Simulation summary

Measurements on Cu2ZnSnS4 (I-4) find a formation enthalpy of -0.6058 eV/atom. With DFT (LDA), we obtain for Cu$_{2}$ZnSnS$_{4}$ (P4mm) (remark: doubtful: it includes the strain energy of another functional's geometry) a formation energy of -0.2 eV per atom.
With SCAN, we obtain for Li2NbBiO6 (R-3) (+2.25% biaxial strain in the (0001) plane, other dimensions held) an electron effective mass of 0.67 electron masses.
With BLYP, we obtain for NaAuRe2O8 (I-4) an electron effective mass of 0.75 electron masses.
Calculations on RhNiAl2 (P4/mmm) with PW91 yield a density of states within about 0.2 eV of the Fermi level of 0.418 states/eV per atom and a mean Fermi velocity of 4.807 10⁵ m/s.
With DFT-PBEsol, we obtain for C7Si5 (C2) a density of 3.208 g/cm³, a mean distance to the nearest neighbour of 1.743 Å, a lattice constant a of 9.501 Å, a lattice constant b of 4.282 Å, a lattice constant c of 6.017 Å and a β of the conventional cell of 108.3 °.
With MACE-MPA-0 (machine-learned potential), we obtain for TiW$_{2}$Si$_{2}$C$_{5}$ (R3m) a formation energy of 0.1 eV per atom.
With DFT-PBEsol, we obtain for LaLi (Pm$\bar{3}$m) an elastic constant C44 of 25.52 GPa and a Poisson's ratio (Hill average) of 0.296.
With SevenNet-l3i5 (machine-learned potential), we obtain for RuW$_{7}$ (Im$\bar{3}$m) a shear modulus (Hill average) of 91.24 GPa, a Young's modulus (Hill average) of 250.1 GPa, an elastic constant C11 of 415.8 GPa, an elastic constant C12 of 275.3 GPa and an elastic constant C44 of 108.7 GPa.
Calculations on hcp Cu (P63/mmc) (+2% biaxial strain in the (0001) plane, other dimensions held) with DFT-PBEsol yield a density of states within about 0.2 eV of the Fermi level of 0.328 states/eV per atom, a mean Fermi velocity of 9.916 10⁵ m/s and a mean in-plane stress, positive in tension of 6.901 GPa.
With DFT-PBEsol, we obtain for In2AlAs2Sb (Imm2) (-1.2% biaxial strain in the (010) plane) a lattice constant a of 4.248 Å, a lattice constant b of 4.369 Å, a lattice constant c of 18.06 Å, a density of 5.235 g/cm³, a mean distance to the nearest neighbour of 2.582 Å and a shortest distance from Sb to its first shell of neighbours of 2.638 Å.
Calculations on Pb$_{3}$ZrTi$_{2}$O$_{9}$ (Pmm2) (under biaxial strain of +1% in the (001) plane) with SevenNet-0+D3(BJ) (machine-learned potential) yield an energy relative to the unstrained cell of 1.379 meV/atom and a mean in-plane stress, positive in tension of 1.597 GPa.
In experiments on TiRu (Pm-3m), the volume is 14.47 Å³/atom (diffraction). Calculations on B2 TiRu (Pm-3m) with DFT-PBEsol yield a volume of 14 Å³ per atom.